{"formula": "Ba2ZrGeO6", "sg": "P4/mmm", "xc": "MACE-MPA-0 (machine-learned potential)", "Hill shear modulus [GPa]": 91.20, "VRH Young's modulus [GPa]": 226.0, "elastic stiffness c11 [GPa]": 252.1, "elastic stiffness c12 [GPa]": 78.42, "elastic stiffness c13 [GPa]": 89.69, "elastic stiffness c33 [GPa]": 282.9}
{"formula": "KLi6PO6", "sg": "R-3m", "xc": "PET-OMAD-S (machine-learned potential)", "Hill shear modulus [GPa]": 65.80, "VRH Young's modulus [GPa]": 162.3, "elastic stiffness c11 [GPa]": 188.0, "elastic stiffness c12 [GPa]": 66.44, "elastic stiffness c13 [GPa]": 44.78, "elastic stiffness c33 [GPa]": 226.2}
{"formula": "Sc2S2Te", "sg": "Immm", "xc": "PET-OMAD-S (machine-learned potential)", "Hill shear modulus [GPa]": 32.28, "VRH Young's modulus [GPa]": 79.58, "Poisson's ratio (Hill)": 0.233, "polycrystalline longitudinal elastic wave velocity v_l [km/s]": 4.888, "transverse wave speed c_T in a polycrystalline solid [km/s]": 2.885, "Debye characteristic temperature from elastic data [K]": 329.4}
{"formula": "Ce3CrN", "sg": "Pm-3m", "xc": "PBEsol", "Hill shear modulus [GPa]": 20.59, "VRH Young's modulus [GPa]": 56.55, "elastic stiffness c11 [GPa]": 145.7, "elastic stiffness c12 [GPa]": 38.42, "elastic stiffness c44 [GPa]": 9.44, "maximum atom-resolved spin moment [μB]": 3.597}
{"formula": "ZnInGaHfN4", "sg": "Pm", "xc": "PET-OMAD-S (machine-learned potential)", "Hill shear modulus [GPa]": 53.93, "VRH Young's modulus [GPa]": 144.1, "Poisson's ratio (Hill)": 0.336, "polycrystalline longitudinal elastic wave velocity v_l [km/s]": 5.385, "transverse wave speed c_T in a polycrystalline solid [km/s]": 2.676, "Debye characteristic temperature from elastic data [K]": 376.9}
{"formula": "CdB2SiO6", "sg": "R-3", "xc": "MACE-MPA-0 (machine-learned potential)", "Hill shear modulus [GPa]": 79.19, "VRH Young's modulus [GPa]": 204.0, "elastic stiffness c11 [GPa]": 385.1, "elastic stiffness c12 [GPa]": 120.4, "elastic stiffness c13 [GPa]": 83.01, "elastic stiffness c33 [GPa]": 194.2}
{"formula": "LiYSn2", "sg": "I4/mmm", "xc": "PET-OMat-S (machine-learned potential)", "Hill shear modulus [GPa]": 17.52, "VRH Young's modulus [GPa]": 47.04, "elastic stiffness c11 [GPa]": 71.23, "elastic stiffness c12 [GPa]": 32.81, "elastic stiffness c13 [GPa]": 36.37, "elastic stiffness c33 [GPa]": 101.5}
{"formula": "Cs2AgF5", "sg": "P4/mmm", "xc": "LDA", "Hill shear modulus [GPa]": 13.30, "VRH Young's modulus [GPa]": 34.40, "elastic stiffness c11 [GPa]": 42.73, "elastic stiffness c12 [GPa]": 8.55, "elastic stiffness c13 [GPa]": 23.71, "elastic stiffness c33 [GPa]": 72.35}
{"formula": "Ti3IrRhIn3", "sg": "P-6", "xc": "PBEsol", "Hill shear modulus [GPa]": 70.73, "VRH Young's modulus [GPa]": 182.6, "elastic stiffness c11 [GPa]": 245.1, "elastic stiffness c12 [GPa]": 115.1, "elastic stiffness c13 [GPa]": 87.31, "elastic stiffness c33 [GPa]": 240.4}
{"formula": "BaCaMgAu2", "sg": "I-4m2", "xc": "PET-OMAD-S (machine-learned potential)", "Hill shear modulus [GPa]": 14.15, "VRH Young's modulus [GPa]": 38.20, "elastic stiffness c11 [GPa]": 55.41, "elastic stiffness c12 [GPa]": 35.58, "elastic stiffness c13 [GPa]": 32.82, "elastic stiffness c33 [GPa]": 68.97}
{"formula": "BaSr2Tl3Sn3H3", "sg": "R3", "xc": "PBEsol", "Hill shear modulus [GPa]": 23.22, "VRH Young's modulus [GPa]": 57.34, "elastic stiffness c11 [GPa]": 86.90, "elastic stiffness c12 [GPa]": 30.37, "elastic stiffness c13 [GPa]": 18.65, "elastic stiffness c33 [GPa]": 41.22}
{"formula": "MoPd4", "sg": "I4/m", "xc": "SevenNet-l3i5 (machine-learned potential)", "Hill shear modulus [GPa]": 47.20, "VRH Young's modulus [GPa]": 129.9, "elastic stiffness c11 [GPa]": 232.0, "elastic stiffness c12 [GPa]": 134.0, "elastic stiffness c13 [GPa]": 160.4, "elastic stiffness c33 [GPa]": 203.8}
{"formula": "MgHgZn2S4", "sg": "R3m", "xc": "PET-OMat-S (machine-learned potential)", "Hill shear modulus [GPa]": 23.77, "VRH Young's modulus [GPa]": 62.84, "elastic stiffness c11 [GPa]": 91.11, "elastic stiffness c12 [GPa]": 44.11, "elastic stiffness c13 [GPa]": 37.42, "elastic stiffness c33 [GPa]": 110.4}
{"formula": "Sr4CdAg3In4", "sg": "Pm", "xc": "SevenNet-0 (machine-learned potential)", "Hill shear modulus [GPa]": 12.33, "VRH Young's modulus [GPa]": 33.05, "maximum zone-centre phonon frequency ω_max of the modelled cell [cm-1]": 111.9, "ΔE_mix vs. Imm2 SrAgIn and Imm2 SrCdIn [meV per atom]": -3.866, "Poisson's ratio (Hill)": 0.340, "polycrystalline longitudinal elastic wave velocity v_l [km/s]": 2.910}
{"formula": "In4Ga3AlSb8", "sg": "P-4m2", "xc": "PET-OMat-S (machine-learned potential)", "Hill shear modulus [GPa]": 21.38, "VRH Young's modulus [GPa]": 54.42, "elastic stiffness c11 [GPa]": 72.72, "elastic stiffness c12 [GPa]": 17.12, "elastic stiffness c13 [GPa]": 30.52, "elastic stiffness c33 [GPa]": 57.43}
{"formula": "Ti4Pt4In2BiSb", "sg": "I-4", "xc": "PET-MAD-S 1.6+D3(BJ) (machine-learned potential)", "Hill shear modulus [GPa]": 50.09, "VRH Young's modulus [GPa]": 133.5, "maximum zone-centre phonon frequency ω_max of the modelled cell [cm-1]": 248.8, "ΔE_mix vs. I-42d Ti2Pt2InSb and I-42d Ti2Pt2InBi [meV per atom]": 1.660, "Poisson's ratio (Hill)": 0.333, "polycrystalline longitudinal elastic wave velocity v_l [km/s]": 4.322}
{"formula": "ZrPt2Zn", "sg": "P4/mmm", "xc": "SevenNet-0 (machine-learned potential)", "Hill shear modulus [GPa]": 48.15, "VRH Young's modulus [GPa]": 133.5, "elastic stiffness c11 [GPa]": 232.9, "elastic stiffness c12 [GPa]": 151.4, "elastic stiffness c13 [GPa]": 182.2, "elastic stiffness c33 [GPa]": 311.4}
{"formula": "ZrSn2S2Se4", "sg": "P3m1", "xc": "rVV10", "Hill shear modulus [GPa]": 19.57, "VRH Young's modulus [GPa]": 49.65, "elastic stiffness c11 [GPa]": 103.7, "elastic stiffness c12 [GPa]": 28.78, "elastic stiffness c13 [GPa]": 16.23}
{"formula": "YInN2", "sg": "I-42d", "xc": "MACE-MPA-0 (machine-learned potential)", "Hill shear modulus [GPa]": 30.74, "VRH Young's modulus [GPa]": 83.76, "elastic stiffness c11 [GPa]": 123.6, "elastic stiffness c12 [GPa]": 85.06, "elastic stiffness c13 [GPa]": 92.68, "elastic stiffness c33 [GPa]": 124.5}
{"formula": "cubic strontium fluoride", "case": "relaxed from Pnma", "expt.": "shear modulus 34.6 GPa (fluorite, single crystal), Young's modulus 90 GPa, C11 124 GPa (single crystal), C12 45 GPa, C44 31.7 GPa (single crystal), Poisson's ratio 0.29 (cubic, polycrystal, 293 K)", "xc": "PBEsol", "Hill shear modulus [GPa]": 34.58, "VRH Young's modulus [GPa]": 89.71, "elastic stiffness c11 [GPa]": 125.9, "elastic stiffness c12 [GPa]": 47.76, "elastic stiffness c44 [GPa]": 32.06, "Poisson's ratio (Hill)": 0.297}
{"formula": "MgY3GaSi", "sg": "I4/mmm", "xc": "PET-OMAD-S (machine-learned potential)", "Hill shear modulus [GPa]": 20.50, "VRH Young's modulus [GPa]": 54.88, "maximum zone-centre phonon frequency ω_max of the modelled cell [cm-1]": 259.1, "ΔE_mix vs. P4/mmm MgY3Ga2 and P4/mmm MgY3Si2 [meV per atom]": -13.67, "Poisson's ratio (Hill)": 0.339, "polycrystalline longitudinal elastic wave velocity v_l [km/s]": 4.234}
{"formula": "Hg2SnGeP4", "sg": "I-4", "xc": "PBEsol", "Hill shear modulus [GPa]": 34.30, "VRH Young's modulus [GPa]": 88.50, "elastic stiffness c11 [GPa]": 100.7, "elastic stiffness c12 [GPa]": 54.68, "elastic stiffness c13 [GPa]": 56.09, "elastic stiffness c33 [GPa]": 97.50}
{"formula": "WRuPtNi", "sg": "I-4m2", "xc": "PET-OMat-S (machine-learned potential)", "Hill shear modulus [GPa]": 125.5, "VRH Young's modulus [GPa]": 326.7, "elastic stiffness c11 [GPa]": 375.8, "elastic stiffness c12 [GPa]": 216.2, "elastic stiffness c13 [GPa]": 217.2, "elastic stiffness c33 [GPa]": 425.4}
{"formula": "Sr2SbSnBi", "sg": "P21/m", "xc": "PBEsol", "Hill shear modulus [GPa]": 9.56, "VRH Young's modulus [GPa]": 25.84, "Poisson's ratio (Hill)": 0.351, "polycrystalline longitudinal elastic wave velocity v_l [km/s]": 2.687, "transverse wave speed c_T in a polycrystalline solid [km/s]": 1.287, "Debye characteristic temperature from elastic data [K]": 130.5}